Computed values

Crystal	Symmetry	Case	Theory	Remark	Result	lab value
GaTi₂	P6₃/mmc	-	DFT (LDA)	doubtful: it includes the strain energy of another functional's geometry	formation energy -0.46 eV/atom	formation enthalpy -0.4042 eV/atom (powder, 298 K, direct synthesis calorimetry)
Ca₂PCl	R-3m	-	PET-OMat-S (machine-learned potential)	-	elastic constant C44 15.28 GPa; Poisson's ratio (Hill average) 0.255; longitudinal speed of sound in a polycrystal 5.072 km/s; transverse speed of sound in a polycrystal 2.907 km/s; elastic Debye temperature 325.2 K	-
NiAs-type vanadium phosphide	-	-	DFT-r2SCAN	-	density of states within about 0.2 eV of the Fermi level 0.619 states/eV per atom; mean Fermi velocity 2.384 10⁵ m/s	-
alpha-Ti	P63/mmc	-2.4% biaxial strain in the (0001) plane, other dimensions held	DFT-PBEsol	-	lowest optical phonon at the zone centre (negative if imaginary) 120.2 cm⁻¹; resistivity from phonons at 300 K (in the basal plane) 44.78 μΩ cm; resistivity from phonons at 300 K (along c) 39.33 μΩ cm; electron-phonon coupling constant λ 0.561; electrons' mean free path at 300 K 2.966 nm	unstrained Ti (hcp, P63/mmc): electron–phonon coupling constant 0.38; unstrained Ti (hexagonal, P63/mmc): resistivity 48 μΩ cm (single crystal, along c, 298 K); unstrained Ti (α, hexagonal close-packed, P63/mmc): resistivity 45.35 μΩ cm (single crystal, in the basal plane, 298 K)
cristobalite-type boron phosphate	I-4	+1.5% biaxial strain in the (110) plane	DFT-PBEsol	-	shear modulus (Hill average) 59.68 GPa; Young's modulus (Hill average) 129.9 GPa; energy relative to the unstrained cell 2.337 meV/atom; mean in-plane stress, positive in tension 2.492 GPa; Poisson's ratio (Hill average) 0.088	-
PtCuIrRu	P4mm	-	DFT-PBEsol	-	resistivity at 300 K 7.4 μΩ cm	-
InGa₂As₂Sb	I-4m2	-	PET-OMAD-S (machine-learned potential)	-	formation energy -0.19 eV/atom	-
Mo₂NbCN₂	P-6m2	-	PET-OMat-S (machine-learned potential)	-	lowest optical phonon at the zone centre (negative if imaginary) 160.9 cm⁻¹	-